| crystal | symmetry | case | method | result | experimental value |
|---|---|---|---|---|---|
| rock-salt manganese mononitride | Fm-3m | - | r²SCAN | shear modulus 131 GPa; Young's modulus 323 GPa | - |
| trigonal BaPdSc2O6 | P-31m | - | r²SCAN | net magnetic moment 0.00 μB per atom | - |
| CrNbSe4 | P3m1 | - | r²SCAN+rVV10 | formation energy -0.82 eV per atom | - |
| RhSb | P63/mmc | no spin | r²SCAN+rVV10 | volume 19.0 Å³ per atom | RhSb (Pnma): volume = 18.23 Å³/atom (diffraction) |
| Rb6BaI8 | Fm-3m | (210) surface | r²SCAN | surface energy 0.17 J/m² | - |
| monoclinic Bi2IrVTe6 | P21/c | - | r²SCAN+rVV10 | formation energy -0.29 eV per atom | - |
| tetragonal Sr2Mo2O5 | I4/mmm | - | r²SCAN | formation energy -2.47 eV per atom | - |
| monoclinic Hf3BN5 | P21/c | - | r²SCAN+rVV10 | density 9.57 g/cm³; energy above competing phases 64 meV/atom; cohesive energy 7.36 eV/atom | - |
| orthorhombic KMnO4 (potassium manganate(VII)) | Pnma | - | r²SCAN | net magnetic moment 0.00 μB per atom | - |
| NiTeO4 | Pnc2 | - | r²SCAN+U | bulk modulus 166 GPa | - |
| monoclinic AuIrO4 | P21/c | - | r²SCAN+rVV10 | volume 10.9 Å³ per atom | - |
| (101) L10 VRh surface | - | - | r²SCAN | work function 4.74 eV | - |
| triclinic Ag2CuSeO4 | P-1 | - | r²SCAN+rVV10 | net magnetic moment 0.00 μB per atom | - |
| orthorhombic Zn2MoO5 | Pnma | - | PET-MAD, harmonic, on a structure that the potential relaxed and DFT didn't | lowest optical phonon at Γ (negative if imaginary) by a learned potential -78 cm⁻¹; highest phonon at Γ without the LO shift by a learned potential 914 cm⁻¹; lowest phonon among the waves that double the cell (negative if imaginary) by a learned potential -76 cm⁻¹; most imaginary phonon (negative, or 0 if there is none) by a learned potential -78 cm⁻¹; top of the phonon spectrum by a learned potential 936 cm⁻¹ | - |
| triclinic In2WO3 | P-1 | - | r²SCAN | density 7.40 g/cm³; energy above competing phases 70 meV/atom; cohesive energy 5.05 eV/atom | - |
| monoclinic S (sulphur) | C2 | - | rev-vdW-DF2 | formation energy 0.02 eV per atom | S (monoclinic β, P21/c): formation enthalpy = 0.3 kJ/mol (relative to rhombic sulfur) |